Simulation summary

SevenNet-l3i5 (machine-learned potential) gives AlIn3O6 (space group Cm) a modulus of rigidity (Hill average) of 29.36 GPa, a Young's modulus (Voigt–Reuss–Hill average) of 81.46 GPa, a maximum zone-centre phonon frequency ω_max of the modelled cell of 672.6 1/cm, an enthalpy of mixing ΔH_mix from the C2/m end members In₂O₃ and Al₂O₃ of 83.11 meV/atom, a Poisson's ratio (Voigt–Reuss–Hill average) of 0.387 and a polycrystalline longitudinal sound velocity of 5.125 km/s.

PBE gives Zn replacing Pd (ZnPd) in TiPdAlAs (space group Pmn2₁) (25% Zn doping) a near-Fermi-level density of states (DOS, window half-width ≈ 0.4 eV) of 0.738 states/eV per atom.

r²SCAN gives a nanosheet of YCI (space group C2/m) (layer number N = 1) a WF of 4.37 eV.

PET-MAD-S 1.6 (machine-learned potential) gives a (0001)-oriented surface of CrSi2-type HfSn₂ (film 10.1 angstroms in thickness) a surface energy of 1.31 J/m².

LDA predicts that zinc-blende BP (space group F-43m) has a heat of formation of -0.48 eV per atom. Experiment gives it a formation enthalpy of -27.6 kcal/mol (cubic, 298 K).

PBE gives Pb substituting for Al (site 1 of 2) in InAl2As3 (space group P3m1) (under -1% of biaxial strain in the (0001) plane ({111} on the underlying cubic axes), 1 in 8) a calculated energy of the lowest unoccupied state relative to the highest occupied state of 0.000 eV.

PBEsol gives a (112̄0)-oriented surface of ScCdInO₄ (space group R3m) (film 8.5 angstroms in thickness) (remark: doubtful: it includes the strain energy of another functional's geometry) a surface energy of 1.03 J/m².

optB88-vdW predicts that InGa₅Te₆ (space group Cm) (remark: doubtful: it includes the strain energy of another functional's geometry) has a heat of formation of -0.33 eV per atom.

rev-vdW-DF2 gives 2H graphite (C) a unit-cell parameter a of 2.466 angstrom and a cell parameter along the c axis of 6.582 angstrom. In experiments on it, a = 2.462, c = 6.707 Å (hexagonal graphite, 300 K, quoted earlier experiment).

SevenNet-l3i5+D3(BJ) (machine-learned potential) predicts that WMo3Se4S2Te2 (space group Pm) has a K0 of 50 GPa.

LDA predicts that a neutral Mo antisite on the Se site (MoSe) (site 1 of 4) in ordered W₀.₇₅Mo₀.₂₅Se₂ (space group Pmm2) (24 atoms/cell) has a cell spin magnetic moment of 2 μB and a highest spin magnetic moment among all atomic sites of 1.304 μB.

optB88-vdW gives the (101) surface of BaZn2P2 (space group I4/mmm) (11.4 Å film) an ionization energy of 4.84 eV. In experiments on BaZn2P2 (I4/mmm), the ionisation energy is 4.9 eV (powder, photoelectron yield spectroscopy).

LDA gives a (100)-oriented surface of B31 NiSi (film 5.2 angstroms in thickness) a calculated bandgap energy of 0.00 eV. Measurements on bulk NiSi (Pnma) find a band gap of 0 eV (a metal, no gap).

r²SCAN gives YSc2N3 (space group C2/m) a calculated widest band gap in the vicinity of the Fermi level of 0.363 eV and a calculated energy of the lowest unoccupied state relative to the highest occupied state of 0.363 eV.

PET-OMat-S (machine-learned potential) predicts that a neutral W monovacancy (VW) in hexagonal WN (space group P6̄m2) (in the tungsten-rich limit, using a cell of 36 atoms) has a formation enthalpy of -2.21 eV.

PBE gives NaS₂ (space group I4̄2d) a calculated widest band gap in the vicinity of the Fermi level of 1.948 eV and a calculated energy of the lowest unoccupied state relative to the highest occupied state of 1.948 eV.

rev-vdW-DF2 predicts that a nanosheet of CuFeCl₄ (space group C2/m) (layer number N = 1) has a cleavage energy of 0.22 J/m².

r²SCAN predicts that TiO2 (space group Imma) (under +3% of biaxial strain in the (100) plane) has a calculated widest band gap in the vicinity of the Fermi level of 2.656 eV and a calculated energy of the lowest unoccupied state relative to the highest occupied state of 2.656 eV. Experimentally, unstrained TiO2 (phase not stated) has a band gap of 3.0 eV (298 K).

PET-OMat-S (machine-learned potential) gives the (11-20) surface of Hg5S3Te2 (space group R3m) (8.8 Å film) a surface energy of 0.03 J/m².

LDA gives a (112̄0)-oriented surface of delafossite PdCoO₂ (film 7.0 angstroms in thickness) a near-Fermi-level density of states (DOS, window half-width ≈ 0.2 eV) of 0.552 states/eV per atom.

PBEsol predicts that a neutral O monovacancy (VO) (site 3 of 4) in ordered Sn₀.₅Si₀.₅O₂ (space group P2₁) (24-atom supercell, elemental reference states) has a formation enthalpy of 3.36 eV.

LDA gives a (112̄0)-oriented surface of PbSi₅ (space group P3m1) (film 4.0 angstroms in thickness) a WF of 4.49 eV.

PBE+D3(BJ) gives a sheet of MnZnPCl (space group R3m) (1 layer) (remark: not the ground state; doubtful: the k-mesh, or the interpolation on it, may be too coarse) a magnetic moment of 1.23 Bohr magnetons per atom.

revTPSS predicts that Ba₂HgBi₂ (space group Ibam) has a calculated bandgap energy of 0.00 eV.